Simulation summary

Calculations on HfGe3O8 (P2/m) with r²SCAN yield a computed band gap of 2.3 eV.
With PET-MAD-S 1.6 (machine-learned potential), we obtain for HfThBr8 (I-4m2) an enthalpy of formation of -1.8 eV/atom.
Calculations on Ge2S3Se (Pm) (-2% biaxial strain in the (100) plane) with rVV10 yield an E(ε) − E(0) of 8.643 meV atom⁻¹ and an avg. in-plane stress (+ = tension) of -3.297 GPa.
With r²SCAN+D3(BJ)-ATM, we obtain for IrN2 (P2_1/c) (biaxial ε∥ = +2.4%, (010) plane) a computed band gap of 0.3 eV.
With rigid-ion Morse (force field), we obtain for Ba3Sn2O7 (Cmmm) (biaxial ε∥ = +1%, (001) plane) an E(ε) − E(0) of 1.932 meV atom⁻¹ and an avg. in-plane stress (+ = tension) of 2.011 GPa.
Calculations on WO3 (Pbcm) with HSE yield an average volume per atom of 14 Å3/atom. Experiment gives WO3 (P21/c) a volume of 13.22 Å³/atom (diffraction).
With WC, we obtain for MgSiP2O8 (C2/m) a directionally averaged hole effective mass (harmonic mean) of 1.711 m0.
With MACE-MPA-0 (machine-learned potential), we obtain for GaAlBSb3 (Imm2) (remark: without LO-TO splitting) a highest-frequency Γ mode without LO–TO splitting of 397 1/cm.